Simulation summary

mercury telluride [F4̄3m], point defect Mn_Hg, 1 in 16 | DFT-r2SCAN | total magnetization of the cell 4.926 Bohr magnetons | largest on-site spin moment 4.484 Bohr magnetons
Ti8Nb [I4/mmm], (110) surface, 6.1 Å film | DFT-PBEsol | work function Φ 4.13 eV
Sc₈Si₄TeSe₃ [R3̄m] | vdW-DF3-opt1 (remark: doubtful: it includes the strain energy of another functional's geometry) | ΔE_mix vs. R3̄m Sc₂SiTe and R3̄m Sc₂SiSe 13.38 meV per atom
Ti₂RuNiGe₂ [Pmn2₁] | DFT-PBEsol | enthalpy of formation -0.67 eV per atom
calcite-type indium borate [R3̄c] | DFT-r2SCAN | calculated band gap E_g 3.57 eV [expt.: band gap = 5.4 eV (powder)]
Cs2HOCl, (010) film, about 9 Å thick (on the ordered crystal's own axes), with Rb for the outermost Cs | DFT (LDA) | valence band maximum below the vacuum level 4.83 eV
antimony phosphide [R3m], neutral point defect V_Sb, 32-atom cell, Sb-rich | PET-MAD-S 1.6+D3(BJ) (machine-learned potential) | formation energy E_f 1.72 eV
CrPd₉Ag₂ [P4/mmm], point defect Ti_Cr, 1 in 4 | MACE-MPA-0 (machine-learned potential) (remark: not the ground state) | energy of substitution -2.39 eV
NaAgCdSe₂ [P3m1], (112̄0) facet, 4.3 Å film | rMS-RPBEl | EA 2.31 eV
CaIn₂PbBr₆ [R3], neutral point defect V_In (site 1 of 2), 30-atom cell | DFT-r2SCAN | average outward breathing displacement of the defect's nearest neighbours -0.006 angstrom | max. displacement of host atoms 0.601 angstrom
ordered Ba₀.₂₅Ca₀.₇₅Al₂ [P3m1] | OFR2 | density of states N(E) averaged over approximately E_F ± 0.4 eV 0.486 states/eV per atom
Mn₈InCo₁₅Si₈ [F4̄3m] | r2SCAN+rVV10 | density of states N(E) averaged over approximately E_F ± 0.4 eV 0.290 states/eV per atom | spin polarization P close to the Fermi level 44.81 % | largest on-site spin moment 3.325 Bohr magnetons
Sr5Ga2Bi [I4/mcm] | PET-MAD-S 1.6 (machine-learned potential) | C44 21.31 GPa | ν_H 0.253
Ti₅Ge₃ [P3̄1m], point defect Sn_Ge, 1 in 18 | optB88-vdW (remark: doubtful: it includes the strain energy of another functional's geometry) | energy of substitution 1.12 eV
CaCu₃Si₃GeO₁₂ [R3̄] | DFT-HSE06 | volume 8.6 Å3/atom
Y6AsSb5 [C2/m], (010) surface, 19.3 Å film | DFT-PBEsol | surface energy σ 1.12 J/m^2